Computed values

As measured, NbP (I41md) has a bulk modulus of 207 GPa (synchrotron XRD in a diamond anvil cell). Within LDA, niobium phosphide (space group I4_1md) is found to have a bulk modulus of 210 GPa.

Within GGA-PBEsol, HfTiGe2 (space group Pmmn) is found to have a V/N of 17 Å3/atom.

A 2D sheet of TiSSe (same cell size and shape as MoSSe) was studied in SCAN (remark: doubtful), where its CBM depth below vacuum equals 5.7 eV.

Pd3Ga7 (space group Im-3m) was studied in GGA-PBEsol, where its near-Fermi-level density of states (DOS, window half-width ≈ 0.4 eV) equals 0.235 states/eV per atom.

Within HSE, Sn2GeSiO8 (space group Cmmm) (+3% biaxial strain parallel to (001)) is found to have a calculated band gap E_g of 2.5 eV.

Within r2SCAN+rVV10, SnPBr (space group P3m1) (remark: without LO-TO splitting) is found to have a top zone-centre optical mode of 316 cm⁻¹.

Within GGA-PBE, LaYLu2O6 (space group Pm) (-1% uniaxial strain along [100]) is found to have an effective mass of electrons of 0.58 mₑ.

Within PET-MAD-S 1.6 (machine-learned potential), HfMoN2 (space group P-6m2) (+2% equibiaxial strain in (0001), other strain components zero) is found to have an energy relative to the unstrained structure of 15.31 meV per atom and an average in-plane stress (σ_xx + σ_yy)/2 (tensile > 0) of 11.39 GPa.

Within LDA, W2MoGeSi5 (space group Fmm2) is found to have a unit cell dimension a of 4.524 Å, a lattice constant b of 13.59 Å, a c of 7.832 Å, a D_calc of 9.333 g/cm³, an average nearest-neighbor distance of 2.579 Å and a shortest Ge nearest-neighbour distance of 2.595 Å.

Hg2SeTe (space group R3m) was studied in GGA-PBE (remark: doubtful), where its formation energy from the elements equals -0.2 eV/atom.

Within PET-OMat-S (machine-learned potential), MnOsPtGa (space group F-43m) (remark: not the ground state) is found to have a lowest zone-centre optic mode frequency (negative when imaginary) of 124.0 cm⁻¹.

Within GLLB-SC, Ga3PAs2 (space group Cc) (+2.25% equibiaxial strain in (010), other strain components zero) is found to have an effective mass of electrons of 0.05 mₑ.